Calculated properties

compound; symmetry; measured; method; mean atomic volume [Å3/atom]
Y4N2Te3; C2/m, monoclinic; -; r2SCAN; 26
yttrium manganese molybdenum oxide Y18MnMo5O36; P-3, trigonal; -; r2SCAN+U; 14
hexagonal lithium peroxide; -; volume 8.47 Å³/atom (diffraction); r2SCAN; 8
Pd16BBi7; P1, triclinic; -; r2SCAN; 18